Calculated properties

Task: estimate the r²SCAN result for the (101) surface of HfCuGe2 (P4/nmm) (6.9 Å film).
Answer: surface energy 1.70 J/m2

Q: What does r²SCAN give for a (110)-oriented surface of Hf3NSi (Cmcm) (film thickness 9.6 Å)?
A: The mean distance to the nearest neighbour is 2.269 Å, the distance between the film's outermost nuclei is 8.478 Å and the shortest distance between two atoms is 2.080 Å.

Task: estimate the PET-OMat-S (machine-learned potential) result for a neutral tantalum-site vacancy in AlRu4TaTi2 (R3m) (32-atom supercell, referenced to the pure elements).
Answer: defect formation energy 3.91 eV

Task: estimate the MACE-MPA-0 (machine-learned potential) result for a (100)-oriented surface of BaCoSi (P4/nmm) (film thickness 9.7 Å).
Answer: surface energy 0.74 J/m2

Q: What does mBEEF give for Ca4MgTe5 (Immm)?
A: The energy of formation is -1.62 eV/atom.

Q: What does PET-OMat-S (machine-learned potential) give for Heusler Rh2CuSn (Fm-3m)?
A: The volume is 15.0 Å³/atom.
Experiment gives Rh2CuSn (Fm-3m) a volume of 14.51 Å³/atom (diffraction).

Q: What does HSE give for a neutral aluminum-site vacancy in AlCaGaIr (R3m) (52-atom supercell, referenced to the pure elements) (remark: doubtful: it includes the strain energy of another functional's geometry)?
A: The defect formation energy is 2.58 eV.

Q: What does BEEF-vdW give for In2MnO6Sn (R-3) (remark: not the ground state)?
A: The density of states within about 0.4 eV of the Fermi level is 0.155 states/eV per atom, the spin polarisation near the Fermi level is 95.82 % and the largest spin moment on one atom is 4.481 μB.

Task: estimate the mBJ result for ZrSe3 (zirconium triselenide) (P21/m).
Answer: theoretical widest gap near the Fermi level 0.791 eV and theoretical gap between filled and empty levels 0.791 eV
In the lab, it shows an optical gap of 1.25 eV (ZrSe3 type).

Task: estimate the DFT-LDA result for the (001) surface of TiCoGa2 (Cmcm) (9.2 Å film).
Answer: work function 4.40 eV

Task: estimate the r²SCAN result for CaRu4Sn6 (I-42m).
Answer: lattice constant a 6.887 Å, lattice constant c 9.844 Å, density 8.228 g/cm³, mean distance to the nearest neighbour 2.661 Å and shortest distance between two atoms 2.569 Å

Task: estimate the rMS-RPBEl result for the (001) surface of NiTi (P21/m) (9.3 Å film).
Answer: work function 3.77 eV

Q: What does r²SCAN give for selenium incorporated on the vanadium sublattice in scheelite scandium orthovanadate (on 1 of 8 sublattice sites)?
A: The net spin moment of the cell is 1 μB and the largest spin moment on one atom is 0.750 μB.

Q: What does DFT-LDA give for tantalum incorporated on the scandium sublattice in thortveitite-type scandium pyrosilicate (on 1 of 6 sublattice sites) (remark: doubtful: the moment doesn't fit the electron count, so bands are partly filled on this k-mesh)?
A: The net spin moment of the cell is 1.899 μB and the largest spin moment on one atom is 1.139 μB.

Task: estimate the optB86b-vdW result for Pb2SeSnTe2 (P3m1).
Answer: mean electron mass 0.12 m_e

Q: What does PET-MAD-S 1.6 (machine-learned potential) give for a neutral strontium-site vacancy (site 2 of 2) in BaCuSr2 (R3m) (28-atom supercell, referenced to the pure elements)?
A: The defect formation energy is 0.96 eV.

Task: estimate the GGA-PBEsol result for a (10-10)-oriented surface of Cu2Ti (P6/mmm) (film thickness 10.9 Å).
Answer: surface energy 2.37 J/m2

Task: estimate the MGGAC result for a (100) film of RhNi3 (about 8 Å thick ({0001} on the underlying hexagonal axes), with Pd for the outermost Ni).
Answer: density of states within about 0.2 eV of the Fermi level 0.689 states/eV per atom, spin polarisation near the Fermi level -31.97 % and largest spin moment on one atom 1.002 μB

Q: What does PBEsol+D3(BJ) give for AsBe4N6Sb (Cm)?
A: The mean electron mass is 0.39 m_e.

Q: What does r²SCAN give for In3Pd2Sr2 (C2/m)?
A: The density of states within about 0.4 eV of the Fermi level is 0.486 states/eV per atom.

Task: estimate the PET-OMat-S (machine-learned potential) result for AlGaGe6Ni8Y4 (I-42m).
Answer: volume 16.0 Å³/atom

Q: What does GGA-PBEsol give for Al2BaSn2 (I4/mmm)?
A: The bulk modulus is 44 GPa.

Task: estimate the HSE result for indium incorporated on the chromium sublattice (site 1 of 2) in Cr3C2 (trichromium dicarbide) (Cmcm) (on 1 of 18 sublattice sites).
Answer: substitution energy 3.70 eV

Task: estimate the HSE result for a (0001)-oriented surface of Pd3Pt2Y (R-3m) (film thickness 14.0 Å) (remark: doubtful: it includes the strain energy of another functional's geometry).
Answer: surface energy 1.44 J/m2